Computed values

Q: What does r2SCAN give for AuPb2Sn2 [Ccc2] (-1% biaxial strain in the (001) plane)?
A: The volume is 27.3 Å³/atom.

Task: estimate the PBE result for an atomically thin sheet of MoTe2.
Answer: electron affinity 3.82 eV

Task: estimate the PBE+D3(BJ) result for CaC2-type LaC2.
Answer: bulk modulus 101 GPa
When it is measured, the bulk modulus is 76.3 GPa (tetragonal CaC2-type, 300 K, synchrotron powder XRD in diamond anvil cell).

Task: estimate the PBE result for Pb2ZrTiO6 [P4/mmm] (at 5 GPa).
Answer: volume 13.2 Å³/atom

Q: What does PBE give for orthorhombic Co5Pd3Pb2Ge2 [Pmm2] (at a pressure of 4.5 GPa)?
A: The lattice constant a is 4.247 Å, the lattice constant b is 5.337 Å, the lattice constant c is 7.591 Å, the density is 11.33 g/cm³, the mean distance to the nearest neighbour is 2.448 Å and the mean distance from the Pb site to its first shell of neighbours is 2.751 Å.

Task: estimate the SCAN result for Hf3GeO8 [Cmmm].
Answer: theoretical band gap 1.83 eV

Task: estimate the PET-OMAD-S (machine-learned potential) result for rhombohedral ordered InP0.4As0.4Sb0.2 [R3m].
Answer: formation energy -0.15 eV/atom

Task: estimate the LDA result for AgH [P63mc].
Answer: bulk modulus 114 GPa

Task: estimate the PBE result for Sb3N5 [Imm2].
Answer: volume 14.2 Å³/atom

Q: What does PBEsol give for body-centered cubic Ta (+0.5% isotropic strain within the (001) plane)?
A: The volume is 17.8 Å³/atom.
In the lab, unstrained Ta (Im-3m) shows a volume of 18.01 Å³/atom (diffraction).

Q: What does CHGNet 0.3.0+D3(BJ) (machine-learned potential) give for orthorhombic GaAl2P2As [Imm2] ([001], [100] shear strain component = +4.5%)?
A: The lowest optical phonon at the zone centre (negative if imaginary) is 61.24 cm⁻¹.

Q: What does r²SCAN+rVV10 give for ZnO [P63mc] (remark: doubtful: it includes the strain energy of another functional's geometry)?
A: The formation energy is -1.69 eV/atom.
Measurements on ZnO (hexagonal, P63mc) find a formation enthalpy of -350.5 kJ/mol (298 K).

Task: estimate the SevenNet-0 (machine-learned potential) result for cubic MnCo3 [Pm-3m].
Answer: volume 10.5 Å³/atom

Task: estimate the PBEsol result for orthorhombic Ba2LaCu2BiO7 [Pmm2].
Answer: formation energy -2.01 eV/atom

Q: What does PBEsol give for tetragonal Cu2ZnHfSe4 [I-4] (uniaxial strain ε = -1% along [001])?
A: The lattice constant a is 5.647 Å, the lattice constant c is 11.23 Å, the density is 6.371 g/cm³, the mean distance to the nearest neighbour is 2.420 Å, the shortest distance from Se to its first shell of neighbours is 2.399 Å and the longest distance from Se to its first shell of neighbours is 2.523 Å.

Task: estimate the LDA result for an atomically thin sheet of SnPbSSe (in-plane strain: +0.75%, biaxial).
Answer: hole mass (harmonic mean over directions) 0.204 m_e, energy relative to the unstrained cell 1.111 meV/atom and mean in-plane stress, positive in tension 0.518 N/m